Calculated properties

formula, symmetry, case, functional, remark, formation energy [eV per atom], expt.
NbMoSSe3, P3m1, -, optB86b-vdW, doubtful: it includes the strain energy of another functional's geometry, -0.85, -
MnP-type CoP, -, -, LDA, doubtful: it includes the strain energy of another functional's geometry, -0.76, formation enthalpy -35 kcal/mol (298 K)
MgGe2O5, P-1, -, GGA-PBE, -, -1.90, -
InAl3Ga2N6, Cm, -, PBE+D3(BJ), doubtful: it includes the strain energy of another functional's geometry, -0.88, -
In3Al3P3Sb2As, P31m, -, RPBE+D3, doubtful: it includes the strain energy of another functional's geometry, -0.22, -
Si4GeCSn2, Cm, -, r²SCAN, -, 0.29, -
NiCu4, C2/m, -, GGA-PBE, -, 0.01, -
InGa5Te5Se, Cm, "sheet, 1 layer", MACE-MPA-0+D3(BJ) (machine-learned potential), -, -0.26, -
Sn2Sb2SeTe4, Cm, -, PET-OMat-S (machine-learned potential), -, -0.20, -
zircon TbVO4, -, -, GGA-PBEsol, -, -3.07, -
Bi2Te3-type In2Te3, R-3m, -, GGA-PBE, doubtful: it includes the strain energy of another functional's geometry, -0.24, In2Te3 (F-43m): formation enthalpy -47 kcal/mol (298 K)
ordered Sc0.6In0.4N, Immm, -, MACE-MPA-0 (machine-learned potential), -, -1.05, -
Nb2W2SSe7, Pm, -, r2SCAN+rVV10, doubtful: it includes the strain energy of another functional's geometry, -0.82, -
In5GaAsSb5, Cm, -, GGA-PBEsol, doubtful: it includes the strain energy of another functional's geometry, -0.09, -
In2Al4P3As3, Cm, -, PET-OMat-S (machine-learned potential), -, -0.43, -
MnRuP2, P21/m, -, GGA-PBEsol, -, -0.70, -
cubic SrSi2, -, -, r2SCAN+D3(BJ), -, -0.46, "SrSi2 (I41/amd): formation enthalpy -120.9 kJ/mol (298 K, Knudsen effusion mass spectrometry and weight loss)"
LiTi2O4 spinel, -, -, SevenNet-l3i5 (machine-learned potential), -, -2.86, -
wurtzite GaN, -, -, PET-OMat-S (machine-learned potential), -, -0.52, formation enthalpy -37.7 kcal/mol (N2 equilibrium pressure)
CoNiSe4, P2/m, -, PET-OMat-S (machine-learned potential), -, -0.27, -
LiRuGa2, Fm-3m, -, optB88-vdW, doubtful: it includes the strain energy of another functional's geometry, -0.31, -
CuO, P42/mmc, -, PBE+D3(BJ), doubtful: it includes the strain energy of another functional's geometry, -0.56, "CuO (monoclinic, C2/c): formation enthalpy -156 kJ/mol"
Y2Sc5InN8, C222, -, SevenNet-0 (machine-learned potential), -, -1.60, -
ordered In0.6Ga0.4P, I-4m2, -, GGA-PBE, -, -0.29, -
ordered Hf0.75Zr0.25N, Pm-3m, -, MS2, -, -1.86, -
Na2TaNbO6, R3, -, GGA-PBE, -, -2.71, -
Sc3Pb, I4/mmm, -, GGA-PBEsol, -, -0.34, -
In2GaSe3, -, sheet, GGA-PBE, doubtful: it includes the strain energy of another functional's geometry, -0.52, -
AgGaSeTe, P3m1, -, PET-OMat-S (machine-learned potential), -, -0.15, -
AuInSn, I4mm, -, GGA-PBE, -, -0.07, -
PbCdTe2, R-3m, -, GGA-PBE, -, -0.34, -
Nb3Co8Al, C2/m, -, r²SCAN, doubtful: it includes the strain energy of another functional's geometry, -0.09, -